First-principles data

MnFeAl2 (space group I4/mmm) was studied in r2SCAN, where its total magnetic moment per atom equals 0.00 μ_B/atom. Experimentally, MnFeAl2 (alloy, Pm-3m) has a saturation moment per atom of 0.44 μB (2 K, SQUID).

Within r2SCAN, orthorhombic TiRuGe (space group Pnma, orthorhombic) is found to have a total magnetic moment per atom of 0.00 μ_B/atom.

hexagonal Ge3MoN3 (space group P63/mmc, hexagonal) was studied in r2SCAN, where its total magnetic moment per atom equals 0.00 μ_B/atom.

Within r²SCAN+rVV10, monoclinic TaNbSb2 (space group C2/m, monoclinic) is found to have a total magnetic moment per atom of 0.00 μ_B/atom.

triclinic NaIn3Al4Se8 (space group P1, triclinic) was studied in r²SCAN+rVV10, where its total magnetic moment per atom equals 0.00 μ_B/atom.

monoclinic Zr3Cu5 (space group P21, monoclinic) was studied in r2SCAN (remark: the magnetic order is undecided), where its total magnetic moment per atom equals 0.04 μ_B/atom.

orthorhombic Y2Fe (space group Pnma, orthorhombic) was studied in r2SCAN, where its total magnetic moment per atom equals 0.00 μ_B/atom.

hexagonal CsCr2OsO6 (space group P63/mcm, hexagonal) was studied in r²SCAN+U (remark: the magnetic order is undecided), where its total magnetic moment per atom equals 0.00 μ_B/atom.

tetragonal MoReAlSi3 (space group P42/mnm, tetragonal) was studied in r2SCAN, where its total magnetic moment per atom equals 0.00 μ_B/atom.

Within r2SCAN, Y2ZrBi2Se (space group P63/mmc) (remark: the magnetic order is undecided) is found to have a total magnetic moment per atom of 0.15 μ_B/atom.

triclinic BaAlRhO4 (space group P-1, triclinic) was studied in r2SCAN, where its total magnetic moment per atom equals 0.00 μ_B/atom.

Within r²SCAN+U, LiFe5O4F8 (space group Cmmm) is found to have a total magnetic moment per atom of 0.00 μ_B/atom.

Within r2SCAN, orthorhombic LuSc3O6 (space group Ibca, orthorhombic) is found to have a total magnetic moment per atom of 0.00 μ_B/atom.

NaMn4FeW2O12 (space group P1) was studied in r²SCAN+U (remark: the magnetic order is undecided), where its total magnetic moment per atom equals 0.75 μ_B/atom.

rhombohedral Al7Te10 (space group R32, rhombohedral) was studied in r²SCAN+rVV10, where its total magnetic moment per atom equals 0.00 μ_B/atom.

Within r²SCAN+rVV10, monoclinic Y2Zn2TaN5 (space group P21/m, monoclinic) is found to have a total magnetic moment per atom of 0.00 μ_B/atom.

Within r2SCAN, orthorhombic BiPoONF2 (space group Pmm2, orthorhombic) is found to have a total magnetic moment per atom of 0.00 μ_B/atom.

Within r2SCAN, RbCl4F5 (space group I4/m) is found to have a total magnetic moment per atom of 0.00 μ_B/atom.

Within r2SCAN, Cd2BeO3 (space group Pca21) is found to have a total magnetic moment per atom of 0.00 μ_B/atom.

Within r2SCAN, orthorhombic Th2Rh2Ga (space group Immm, orthorhombic) is found to have a total magnetic moment per atom of 0.00 μ_B/atom.

Within r²SCAN+U, monoclinic Mn2VO4 (space group Cm, monoclinic) is found to have a total magnetic moment per atom of 0.00 μ_B/atom.

monoclinic MgScSbO5 (space group P21/c, monoclinic) was studied in r2SCAN, where its total magnetic moment per atom equals 0.00 μ_B/atom.

Pd7H5 (space group Immm) was studied in r2SCAN, where its total magnetic moment per atom equals 0.00 μ_B/atom.

triclinic La2PdIrO6 (space group P-1, triclinic) was studied in r2SCAN, where its total magnetic moment per atom equals 0.00 μ_B/atom.

Within r2SCAN, monoclinic ZrNbO3N (space group P21, monoclinic) is found to have a total magnetic moment per atom of 0.00 μ_B/atom.

tetragonal Cu4(SO4)Te (space group P4/n, tetragonal) was studied in r²SCAN+rVV10, where its total magnetic moment per atom equals 0.00 μ_B/atom.

orthorhombic Cu2SiSeO6 (space group Immm, orthorhombic) was studied in r²SCAN+rVV10, where its total magnetic moment per atom equals 0.00 μ_B/atom.

Within r²SCAN+rVV10, rhombohedral TaSb7Se13 (space group R3m, rhombohedral) is found to have a total magnetic moment per atom of 0.00 μ_B/atom.

rhombohedral BiSbS3 (space group R3m, rhombohedral) was studied in r²SCAN+rVV10, where its total magnetic moment per atom equals 0.00 μ_B/atom.

Within r2SCAN, orthorhombic NbCrCo2 (space group Cmcm, orthorhombic) is found to have a total magnetic moment per atom of 1.28 μ_B/atom.

monoclinic In3NbS6 (space group Cm, monoclinic) was studied in r²SCAN+rVV10, where its total magnetic moment per atom equals 0.00 μ_B/atom.

tetragonal La2MnRuP2O2 (space group P-4m2, tetragonal) was studied in r2SCAN (remark: the magnetic order is undecided), where its total magnetic moment per atom equals 0.27 μ_B/atom.